Computed values

[PET-OMat-S (machine-learned potential)] SrMn2O4 in C2/c: volume = 13.3 Å³ per atom
[optB86b-vdW] SnO2 in P6222: volume = 22.7 Å³ per atom [expt.: SnO2 (P42/mnm): volume 11.91 Å³/atom (diffraction)]
[PBEsol+D3(BJ)] Cd3Se2Te in P3m1, +1% biaxial strain in the (0001) plane: volume = 29.2 Å³ per atom
[rev-vdW-DF2] SnMoTe4 in P2/m: volume = 28.7 Å³ per atom
[rev-vdW-DF2] Ge2SbAlTe5 in P3m1, at 1.5 GPa: volume = 27.5 Å³ per atom
[PBE] IrCo3 in Cmc21: volume = 12.0 Å³ per atom
[r²SCAN] LaSi2NbO8 in I-4m2: volume = 11.9 Å³ per atom
[MACE-MPA-0 (machine-learned potential)] SrAl2SnO6 in R3: volume = 11.1 Å³ per atom
[WC] GaInO3 in R3c: volume = 11.2 Å³ per atom [expt.: GaInO3 (P63/mmc): volume 11.42 Å³/atom (diffraction)]
[PBEsol] SrCaZrVO6 in Pmmm: volume = 12.4 Å³ per atom
[rigid-ion Morse (force field)] TiSi3O8 in P-6m2, P-6m2 order with 50% unlike pairs: volume = 18.5 Å³ per atom
[PBEsol] Be12V in I4/mmm: volume = 8.3 Å³ per atom